DFT results

GaAlO₃ (0001) (R3̄, #148), film thickness 8.9 Å by PBE+D4 → E_vac − E_VBM 6.73 eV
theta-Al₂O₃, neutral vacancy on the O sublattice (site 2 of 3), 30-atom supercell by DFT-PBEsol → theoretical largest Eg near the Fermi energy 3.581 eV, theoretical electronic gap between occupied and empty levels 3.581 eV; vs observed: undoped Al2O3 (θ, C2/m): band gap = 7.4 eV
CrSBr (Pmmn, #59), ultrathin sheet, N = 2 layers by r²SCAN+rVV10 (remark: doubtful) → theoretical energy band gap 0.97 eV; vs observed: CrSBr (Pmmn): optical gap = 1.33 eV (film, 2 layers, 4 K, micro-photoluminescence)
Fe₆Ga₂C (P4/mmm, #123), substitutional Zn impurity at the Ga site, 12.5% Zn substitution by DFT-PBEsol → unit cell dimension a 3.742 Å, unit-cell parameter c 6.967 Å, ⟨d⟩ from the doped site to its 12 NNs 2.594 Å, change in average atomic volume 0.035 %
GaAlSb₂ (010) (Pmc2₁, #26), film thickness 15.0 Å by DFT-PBEsol → E_vac − E_VBM 4.63 eV
Cd3SeTe2 (I-4m2), (100) surface, 9.0 Å film by DFT-PBEsol → average nearest-neighbor distance 2.681 Å, slab thickness d between the centres of the outermost atoms 7.291 Å, min. internuclear distance 2.580 Å
MgCu₂O₃ (100) (Pmmn, #59), film thickness 8.1 Å by DFT-PBEsol → theoretical energy band gap 0.15 eV; vs observed: bulk MgCu2O3 (Pmmn): band gap = 1.0 eV
TiMo, (010)-oriented slab, film thickness ~12 Å, {110}-oriented with respect to the parent cubic axes, Ni in place of the outermost Ti by optB88-vdW → magnetic moment per atom 0.08 Bohr magnetons per atom
NaSbSSe (R3m, #160), neutral H at an interstitial site, 28-atom supercell, elemental reference states by PET-OMat-S (machine-learned potential) → ΔEf 0.70 eV
In₆Se₅S (Cm, #8) by PET-OMat-S+D3(BJ) (machine-learned potential) → bulk modulus K 27 GPa
Cu3Ni (Pm-3m) by DFT-PBE → density of states N(E) averaged over approximately EF ± 0.2 eV 0.554 states/eV per atom
CaSi2, (11-20) film, about 8 Å thick, with Ba for the outermost Ca by DFT-PBE → average nearest-neighbor distance 2.628 Å, out-of-plane distance between the outermost atoms 6.863 Å, substituent–host NN distance in the slab 3.317 Å
Nb₃Mo₃Al₂ (Pmm2, #25), substitutional Ge impurity at the Al site (site 1 of 2), 12.5% Ge substitution by DFT-PBEsol → unit cell dimension a 5.026 Å, unit-cell parameter b 5.030 Å, unit-cell parameter c 5.022 Å, ⟨d⟩ from the doped site to its 12 NNs 2.805 Å, change in average atomic volume -0.215 %
Hf₃ZrO₈ (I4̄2m, #121), neutral vacancy on the Hf sublattice (site 2 of 2), 24-atom supercell by DFT-PBEsol (remark: doubtful: the moment doesn't fit the electron count, so bands are partly filled on this k-mesh) → net spin magnetic moment per cell 1.895 μ_B, largest single-site spin moment (m_max) 0.416 μ_B
Cs₂SnI₆ (111) (Fm3̄m, #225), film thickness 13.9 Å by DFT-r2SCAN → conduction band minimum below the vacuum level 5.29 eV
TiGe2, (001) film, about 11 Å thick, with Mo for the outermost Ti by DFT-PBEsol → density of states N(E) averaged over approximately EF ± 0.2 eV 0.733 states/eV per atom
WSeTe (Pnnm, #58), ultrathin sheet, thickness 1 layer by rev-vdW-DF2 → average nearest-neighbor distance 2.606 Å, out-of-plane distance between the outermost atoms 3.795 Å, unit cell dimension a 3.414 Å, unit-cell parameter b 5.886 Å
TlIn2SbS4 (I-42m) by rSCAN (remark: doubtful: it includes the strain energy of another functional's geometry) → E_mix (ref. Tl₃SbS₄ and In₃SbS₄, both I4̄3m) 0.190 meV atom⁻¹
LiAlO₂ (001) (P4₁2₁2, #92), film thickness 6.3 Å by HSE06@PBE → theoretical energy band gap 5.52 eV
Sn3Si (P3m1), (11-20) surface, 8.8 Å film, hydrogen-capped by PBE+D3(BJ) → E_vac − E_VBM 4.67 eV
Co2PtPd (Pmmm), (110) surface, 4.4 Å film by DFT-PBE → density of states N(E) averaged over approximately EF ± 0.2 eV 1.370 states/eV per atom, spin polarisation near the Fermi level -71.32 %, largest single-site spin moment (m_max) 2.010 μ_B
Ca4Hf3ZrS12 (Pm), neutral S vacancy (site 10 of 12), 40-atom cell, from the pure elements by DFT-PBE (remark: doubtful: it includes the strain energy of another functional's geometry) → ΔEf 3.50 eV
HfTiSe₄ (010) (P2₁/m, #11), film thickness 7.7 Å by DFT-PBE → theoretical minimum direct band gap 0.888 eV
LiGdAg2 (P4/mmm) by PET-OMat-S (machine-learned potential) (remark: doubtful: the cell and its end members may not have kept one structure) → E_mix (ref. GdAg and LiAg, both Pm3̄m) 97.49 meV atom⁻¹